Simulation summary

Calculations on KNaPb2O3 [P213] with r2SCAN yield a volume of 19.5 A^3/atom.
With r2SCAN, we obtain for hexagonal elpasolite Cs2NaAlF6 a volume of 16.3 A^3/atom. In the lab, it shows a volume of 16.42 Å³/atom (diffraction).
With r2SCAN+rVV10, we obtain for triclinic Mo2O6·H2O [P-1] a volume of 10.9 A^3/atom.
Calculations on tetragonal TaNbS [P4/nmm] with r2SCAN yield a volume of 17.3 A^3/atom.
Calculations on zircon-type scandium arsenate with r2SCAN yield a volume of 11.5 A^3/atom.
Calculations on hexagonal NbAlB4 [P6/mmm] with r2SCAN yield a volume of 8.8 A^3/atom.
With r2SCAN+rVV10, we obtain for tetragonal LiSrBi2Br [P4/nmm] a volume of 28.8 A^3/atom.
With r2SCAN, we obtain for tetragonal Sr2CeTa2N6 [I4/mmm] a volume of 14.9 A^3/atom.
Calculations on c-sodium thioantimonate with PBEsol yield a volume of 22.5 A^3/atom. Measurements on Na3SbS4 (P-421c) find a volume of 23.39 Å³/atom (diffraction).
Calculations on rhombohedral Ti2CF2 [R-3m] with r2SCAN+rVV10 yield a volume of 11.1 A^3/atom.
Calculations on rhombohedral samarium oxyiodide (SmOI) [R-3m] with r2SCAN+rVV10 yield a volume of 24.7 A^3/atom.
Calculations on GdMo2Al4 [I4/mmm] with r2SCAN yield a volume of 17.3 A^3/atom.